DFT results

Within DFT-PBEsol, MnPdS2 in R-3m is found to have an a-axis lattice constant of 3.108 Å, a unit cell dimension c of 21.77 Å, a calculated density of 6.167 g/cm^3 and a ⟨dNN⟩ of 2.258 Å.
Within DFT-HSE06, Ba3Y2MoO9 in P-3m1 is found to have an a-axis lattice constant of 6.019 Å, a unit cell dimension c of 7.342 Å, a calculated density of 5.981 g/cm^3 and a ⟨dNN⟩ of 2.194 Å.
Within DFT-r2SCAN, BiInF6 in R-3 is found to have an a-axis lattice constant of 5.418 Å, a unit cell dimension c of 15.55 Å, a calculated density of 5.515 g/cm^3 and a ⟨dNN⟩ of 2.108 Å.
Ti8MoWRh6 in I4/mmm was studied in DFT-r2SCAN, where its a-axis lattice constant equals 4.423 Å, its unit cell dimension c equals 24.59 Å, its calculated density equals 8.835 g/cm^3 and its ⟨dNN⟩ equals 2.665 Å.
Au3AgSn3 in Cm was studied in DFT-r2SCAN, where its a-axis lattice constant equals 13.26 Å, its unit cell dimension b equals 4.365 Å, its unit cell dimension c equals 5.598 Å, its calculated density equals 11.27 g/cm^3, its ⟨dNN⟩ equals 2.784 Å and its conventional-cell β equals 106.3 deg.
Within DFT-r2SCAN, BeZnSeTe in Pmm2 is found to have an a-axis lattice constant of 3.977 Å, a unit cell dimension b of 4.005 Å, a unit cell dimension c of 5.685 Å, a calculated density of 5.151 g/cm^3, a ⟨dNN⟩ of 2.385 Å and a d_min(Te–first shell) of 2.441 Å.
Within DFT-HSE06, K2Cd2STeSe in Cm (-0.75% biaxial strain in the (001) plane) is found to have an a-axis lattice constant of 14.61 Å, a unit cell dimension b of 4.432 Å, a unit cell dimension c of 8.166 Å, a calculated density of 4.018 g/cm^3, a ⟨dNN⟩ of 2.759 Å and a d_min(Se–first shell) of 2.707 Å.
Within DFT-HSE06, BaCa3O4 in Cmmm is found to have an a-axis lattice constant of 7.112 Å, a unit cell dimension b of 10.03 Å, a unit cell dimension c of 3.528 Å, a calculated density of 4.245 g/cm^3, a ⟨dNN⟩ of 2.456 Å and a d_min(O–first shell) of 2.402 Å.
Within DFT-PBEsol, MnAu2Sn in Fm-3m (+0.75% uniaxial strain along [111]) is found to have an a-axis lattice constant of 6.599 Å, a calculated density of 13.12 g/cm^3, a ⟨dNN⟩ of 2.850 Å, a d_min(Mn–first shell) of 2.849 Å, a largest Mn–ligand distance in the first coordination shell of 2.885 Å and a mean strain normal to the load axis of -0.288 %.
Within DFT-r2SCAN, Ge3SeTe2 in Pmmn (-2.4% uniaxial strain along [100]) is found to have an a-axis lattice constant of 4.057 Å, a unit cell dimension b of 12.57 Å, a unit cell dimension c of 5.972 Å, a calculated density of 6.021 g/cm^3, a ⟨dNN⟩ of 2.770 Å and a d_min(Te–first shell) of 2.905 Å.
Fe5Mn3 in I4/mmm was studied in DFT-PBEsol, where its a-axis lattice constant equals 3.929 Å, its unit cell dimension c equals 11.07 Å, its calculated density equals 8.627 g/cm^3 and its ⟨dNN⟩ equals 2.400 Å.
Ba3ZrTi2O9 in Amm2 (at 6 GPa) was studied in DFT-r2SCAN, where its a-axis lattice constant equals 4.045 Å, its unit cell dimension b equals 5.679 Å, its unit cell dimension c equals 17.04 Å, its calculated density equals 6.305 g/cm^3, its ⟨dNN⟩ equals 2.137 Å and its d_min(Zr–first shell) equals 2.022 Å.
Rh4Co5Ni in P-6m2 was studied in DFT-PBEsol, where its a-axis lattice constant equals 2.587 Å, its unit cell dimension c equals 20.46 Å, its calculated density equals 10.71 g/cm^3, its ⟨dNN⟩ equals 2.479 Å, its d_min(Ni–first shell) equals 2.436 Å and its largest Ni–ligand distance in the first coordination shell equals 2.587 Å.
Experimentally, IrO2 (tetragonal, P42/mnm) has a density of 11.7 g/cm³ (298 K). Within DFT-r2SCAN, IrO2 (iridium oxide) in Pa-3 is found to have an a-axis lattice constant of 4.902 Å, a calculated density of 12.64 g/cm^3, a ⟨dNN⟩ of 2.006 Å, a d_min(Ir–first shell) of 2.006 Å and a largest Ir–ligand distance in the first coordination shell of 2.006 Å.
As measured, Mg2SnS4 (orthorhombic, Pnma) has a density of 3.237 g/cm³ (single crystal, calculated from X-ray cell). Mg2SnS4 in I-42m was studied in DFT-HSE06, where its a-axis lattice constant equals 5.832 Å, its unit cell dimension c equals 10.51 Å, its calculated density equals 2.745 g/cm^3, its ⟨dNN⟩ equals 2.411 Å, its d_min(S–first shell) equals 2.392 Å and its largest S–ligand distance in the first coordination shell equals 2.457 Å.
In experiments on Pd3Sn (Pm-3m), a = 3.978 Å (296 K, powder XRD). Within DFT-r2SCAN, Cu3Au-type Pd3Sn is found to have an a-axis lattice constant of 4.008 Å, a calculated density of 11.30 g/cm^3 and a ⟨dNN⟩ of 2.834 Å.
Sn4Ge2Se3Te3 in P2/m was studied in DFT-r2SCAN, where its a-axis lattice constant equals 7.385 Å, its unit cell dimension b equals 4.284 Å, its unit cell dimension c equals 10.56 Å, its calculated density equals 6.165 g/cm^3, its ⟨dNN⟩ equals 2.976 Å and its conventional-cell β equals 90.20 deg.
Within DFT-HSE06, Cs2LiLuI6 in I4/mmm is found to have an a-axis lattice constant of 8.465 Å, a unit cell dimension c of 11.96 Å, a calculated density of 4.686 g/cm^3 and a ⟨dNN⟩ of 3.229 Å.
Within DFT-HSE06, Cs3K2AuAs2 in R-3m is found to have an a-axis lattice constant of 6.070 Å, a unit cell dimension c of 27.90 Å, a calculated density of 4.609 g/cm^3 and a ⟨dNN⟩ of 3.182 Å.
Within DFT-PBEsol, IrCo3 in Imm2 (-1.6% biaxial strain in the (001) plane) is found to have an a-axis lattice constant of 2.531 Å, a unit cell dimension b of 8.009 Å, a unit cell dimension c of 4.438 Å, a calculated density of 13.62 g/cm^3, a ⟨dNN⟩ of 2.470 Å and a d_min(Co–first shell) of 2.467 Å.
As measured, RhN2 (Pnnm) has a = 3.982, b = 4.858, c = 2.834 Å (on the paper's own axes). Within DFT-r2SCAN, RhN2 (rhodium pernitride) in Pnnm (-0.8% uniaxial strain along [010]) is found to have an a-axis lattice constant of 4.020 Å, a unit cell dimension b of 4.829 Å, a unit cell dimension c of 2.827 Å, a calculated density of 7.923 g/cm^3, a ⟨dNN⟩ of 1.555 Å and a d_min(N–first shell) of 1.303 Å.
Experimentally, SrCu2SiS4 (phase not stated) has a density of 3.825 g/cm³ (X-ray density, trigonal). Within DFT-HSE06, SrCu2SiS4 in P-42c is found to have an a-axis lattice constant of 5.472 Å, a unit cell dimension c of 11.52 Å, a calculated density of 3.571 g/cm^3, a ⟨dNN⟩ of 2.291 Å, a d_min(Sr–first shell) of 2.801 Å and a largest Sr–ligand distance in the first coordination shell of 2.801 Å.
Within r²SCAN+rVV10, Sn2Te3 in R-3m (+2.4% biaxial strain in the (0001) plane) is found to have an a-axis lattice constant of 4.333 Å, a unit cell dimension c of 29.78 Å, a calculated density of 6.379 g/cm^3, a ⟨dNN⟩ of 3.016 Å, a d_min(Sn–first shell) of 2.983 Å and a largest Sn–ligand distance in the first coordination shell of 3.151 Å.
Measurements on Na2SnF6 (tetragonal) find a density of 3.64 g/cm³. Na2SnF6 in P-31m was studied in DFT-HSE06, where its a-axis lattice constant equals 5.493 Å, its unit cell dimension c equals 4.780 Å, its calculated density equals 3.705 g/cm^3 and its ⟨dNN⟩ equals 2.055 Å.